First-principles data

We ran optB86b-vdW on orthorhombic CsSCN (Pnma, orthorhombic) and found that its compressional wave velocity vp is 2.71 km s⁻¹, its transverse elastic wave velocity is 1.34 km s⁻¹ and its Debye temperature TD is 146 K. As measured, CsSCN (Pnma) has a Debye temperature of 132 K (from elastic constants, from room-temperature ultrasonic elastic constants). When EuO (Fm-3m) is calculated with optB88-vdW, the compressional wave velocity vp is 4.71 km s⁻¹, the transverse elastic wave velocity is 2.75 km s⁻¹ and the Debye temperature TD is 358 K. Experimentally, it has a Debye temperature of 350 K. We ran SCAN on geversite (PtSb₂) and found that its compressional wave velocity vp is 4.54 km s⁻¹, its transverse elastic wave velocity is 2.61 km s⁻¹ and its Debye temperature TD is 304 K. Experimentally, it has a Debye temperature of 325 K (single crystal, 300 K, calorimetric, approximate, n-type, n = 2.26e18 cm-3 at 77 K, heat capacity). We ran rVV10 on Fe2P-type Pd₂Si and found that its compressional wave velocity vp is 5.03 km s⁻¹, its transverse elastic wave velocity is 2.25 km s⁻¹ and its Debye temperature TD is 299 K. Measurements on it find a Debye temperature of 337 K (calorimetric, low-temperature specific heat).